BEEF-vdW predicts that Hf$_3$Sn (space group Cmcm) has a density of states within about 0.2 eV of the Fermi energy of 0.776 states/eV per atom. PET-OMat-S (machine-learned potential) gives Nb$_3$Mn$_2$Ag (space group P4/mmm) a Voigt–Reuss–Hill shear modulus of 55.19 GPa, an isotropic Young's modulus in the Voigt–Reuss–Hill (VRH) scheme of 148.8 GPa, a C11 of 281.5 GPa, a C12 of 109.0 GPa, a C13 of 123.1 GPa and a C33 of 208.0 GPa. DFT-r2SCAN predicts that orthorhombic ZnSiN$_2$ (space group Pna2$_1$) ([100]–[010] shear strain: +5.4%) has a calculated E$_g$ of 3.86 eV. r2SCAN+D3(BJ) predicts that WS3 (space group Pbcn) (at 1 GPa) has an electron band mass of 0.37 m0. DFT-r2SCAN gives ScTiRu (space group Pmmm) a formation energy from the elements of -0.43 eV atom⁻¹. DFT-r2SCAN gives MnIrCoPb (space group F-43m) a V/N of 15.5 Å3/atom. rev-vdW-DF2 predicts that ZrHfSe2Te2 (space group P2/m) has a formation energy from the elements of -1.14 eV atom⁻¹. DFT-r2SCAN gives Lu2SSe2 (space group Immm) (+2% uniaxial strain along [001]) a calculated direct band gap of 1.802 eV. DFT-PBEsol predicts that PdPt$_3$In$_4$ (space group Im$\bar{3}$m) (uniaxial strain ∥ [110]: +1.5%) has a V/N of 17.4 Å3/atom. PBEsol+U+SOC predicts that LaOH (space group F$\bar{4}$3m) has a calculated E$_g$ of 3.38 eV. optPBE-vdW predicts that MgGd$_2$FeO$_6$ (space group C2/m) (at p = 6 GPa) has a density of states within about 0.2 eV of the Fermi energy of 0.509 states/eV per atom, a spin polarization near the Fermi level of -100 % and a highest spin moment of any atom of 6.775 μ_B. PET-OMat-S+D3(BJ) (machine-learned potential) gives Ga$_3$AlAs$_3$Sb (space group R3m) (ε$_{biax}$ = -1.2% in the (0001) plane) a V/N of 23.9 Å3/atom. DFT-PBEsol predicts that W$_2$IrCo$_2$Si$_4$ (space group P3m1) has a softest optical mode frequency at q = 0 (negative if unstable) of 76.59 cm^-1. SevenNet-0 (machine-learned potential) predicts that TiPtNiZn (space group I$\bar{4}$m2) (remark: doubtful: it relaxed to a cell whose proportions differ from the given one's by over 8%) has a C44 of 38.75 GPa, a polycrystalline Poisson's ratio ν (Hill average) of 0.428, a polycrystalline longitudinal sound velocity of 4.210 km/s, a speed of sound (shear waves, polycrystal) of 1.490 km/s and a Debye characteristic temperature from elastic data of 209.2 K. DFT-r2SCAN predicts that PdCu$_2$Al$_3$ (space group P4/mmm) (ε$_{biax}$ = +1.6% in the (001) plane) has a lattice parameter a of 3.099 Å, a c lattice constant of 8.476 Å, a crystal density of 6.417 g cm⁻³, an average nearest-neighbour interatomic distance of 2.599 Å, a distance from aluminum to the closest atom in its first coordination shell of 2.580 Å and a longest Al bond length in the first coordination shell of 3.099 Å. HLE16 gives PdSeBr (space group C2/m) a calculated E$_g$ of 0.62 eV. DFT-r2SCAN predicts that CrPt$_5$P (space group P4/mmm) (non-spin-polarized) has a V/N of 14.8 Å3/atom. DFT-r2SCAN gives Ba$_2$Pt$_3$CuSn$_4$ (space group P$\bar{4}$m2) (at p = 1.5 GPa) a lattice parameter a of 4.723 Å, a c lattice constant of 10.62 Å, a crystal density of 9.804 g cm⁻³, an average nearest-neighbour interatomic distance of 2.859 Å, a distance from barium to the closest atom in its first coordination shell of 3.513 Å and a longest Ba bond length in the first coordination shell of 4.041 Å. DFT-HSE06 predicts that SrTa$_2$O$_6$ (space group P4/mmm) (ε$_{biax}$ = +1% in the (001) plane) has a calculated E$_g$ of 3.53 eV. As measured, unstrained SrTa2O6 (Pnma) has a band gap of 4.4 eV (powder, diffuse-reflection absorption spectroscopy). DFT-r2SCAN predicts that Hf$_3$V$_2$C$_2$N$_3$ (space group R3m) has a density of states within about 0.2 eV of the Fermi energy of 0.366 states/eV per atom. PET-OMAD-S (machine-learned potential) gives Ti$_8$ZnC$_4$ (space group I4/m) a softest optical mode frequency at q = 0 (negative if unstable) of 72.95 cm^-1. PET-OMat-S (machine-learned potential) gives Mn$_8$Zn (space group I4/mmm) (remark: without LO-TO splitting) an ω$_{max}$(Γ) of 293 cm^-1. DFT-HSE06 gives InBi (space group P4/nmm) a calculated E$_g$ of 0.00 eV. DFT-HSE06 gives AgCuBi (space group I4/mmm) (uniaxial strain ∥ [100]: +2.4%) a density of states within about 0.2 eV of the Fermi energy of 0.395 states/eV per atom. DFT-r2SCAN predicts that BeZn$_2$Se$_2$Te (space group P3m1) has an electron band mass of 0.15 m0. DFT-PBEsol predicts that HgGaAlSe$_3$Te (space group P1) has a formation energy from the elements of -0.50 eV atom⁻¹. DFT-r2SCAN predicts that Ruddlesden-Popper Ba$_4$Pb$_3$O$_{10}$ has a crystal density of 7.813 g cm⁻³, an average nearest-neighbour interatomic distance of 2.305 Å, a lattice parameter a of 4.314 Å, a c lattice constant of 30.40 Å and a mean distance between the lead site and the 6 closest atoms of 2.156 Å. Measurements on it find a = 4.287, c = 30.217 Å (neutron powder diffraction). r2SCAN+D3(BJ) predicts that SiSe$_2$ (space group C222$_1$) has a V/N of 27.8 Å3/atom. In the lab, SiSe2 (Ibam) shows a volume of 28.25 Å³/atom (diffraction). DFT-r2SCAN predicts that TiSSe (space group I2$_1$2$_1$2$_1$) (uniaxial strain ∥ [010]: +2%) has an electron band mass of 1.25 m0. MS-PBEl gives Ga$_2$B$_2$N$_3$Sb (space group R3m) a calculated E$_g$ of 0.00 eV. rVV10 gives C$_4$O$_6$ (space group P2$_1$/c) a V/N of 11.0 Å3/atom. DFT-HSE06 gives Pt$_4$S (space group P$\bar{4}$2$_1$c) (remark: doubtful: the average over energy may be far from the value at the Fermi level itself, and can even change the other way) a density of states within about 0.2 eV of the Fermi energy of 0.256 states/eV per atom.